Simulation summary

compound	space group	experiment	theory	remark	total (electronic + ionic) dielectric constant
BeZnSi2N4	I-4, #82	-	r2SCAN	-	8.9
BiAsN	Cm, #8	-	r2SCAN and r2SCAN+rVV10	-	10.4
Ca2CoZrO6	P21/c	-	r2SCAN+U and PBEsol+U	-	25.1
Cs3CdI5	Pnma	-	r2SCAN and r2SCAN+rVV10	-	6.4
In2BiSbO8	Cmmm, #65	-	r2SCAN	-	13.4
Y5LaN6	C2/m, #12	-	r2SCAN	-	272.0
ZnRhF5	C2/c	-	r2SCAN	-	8.5
Ag2KPS4	I-42m, #121	-	r2SCAN	-	9.4
cinnabar-type mercury selenide	-	HgSe (phase not stated): static permittivity 25.6 (298 K, at 10 kHz-1 MHz)	r2SCAN and r2SCAN+rVV10	-	23.0
LaCr3(BO3)4 (lanthanum chromium borate)	R32, #155	-	r2SCAN+U and HSE06	-	13.4
Ba3Pb2B3O9Br	C2221, #20	-	r2SCAN	-	15.5
Cu2TeS3	Cc	-	r2SCAN	-	15.2
ordered In0.75Al0.25Sb	I-42m, #121	-	r2SCAN and r2SCAN+rVV10	-	15.2
Ca6Se5S	C2/m, #12	-	r2SCAN and r2SCAN+rVV10	-	10.8
InAgSiSe4	I-4, #82	-	r2SCAN and r2SCAN+rVV10	-	10.0
rock-salt SrS	Fm-3m	static permittivity 9.4	r2SCAN and r2SCAN+rVV10	-	10.2
ZrPdBa2O6	Fm-3m, #225	-	r2SCAN	-	24.2
FeSb3P6O24	R3, #146	-	r2SCAN+U and HSE06	-	6.7
ScAuO3	Cmmm, #65	-	r2SCAN	-	16.4
ilmenite sodium antimonate	-	-	r2SCAN	-	7.4
CuCdCl4·4H2O	P-1, #2	-	r2SCAN+rVV10 and HSE06	-	6.2
AgYCa2S4	P2/m, #10	-	r2SCAN	-	19.0
LiSrAlF6	P-31c	-	r2SCAN	-	6.7
CuGdBaSe3	Cmcm, #63	-	r2SCAN+rVV10 and PBEsol	-	15.5
YAB (YAB)	-	static permittivity 11.1 (along c, 295 K, parallel-plate capacitor)	r2SCAN	-	10.2
CuK2P2O7	P-421m, #113	-	r2SCAN and HSE06	-	5.5
Li3TaO4 (lithium orthotantalate)	P2/c, #13	-	r2SCAN	-	18.0
CoZrF6 (cobalt hexafluorozirconate)	R-3m, #166	-	r2SCAN+U and HSE06	has imaginary modes	5.5
Ga2Mg3S6	R3, #146	-	r2SCAN	-	7.5
Mg3MoN4	C2/m	-	r2SCAN	-	12.1
marcasite-type ruthenium diphosphide	Pnnm, #58	-	r2SCAN	-	28.5
V2Ti2O7	P1, #1	-	r2SCAN+U and HSE06	-	14.4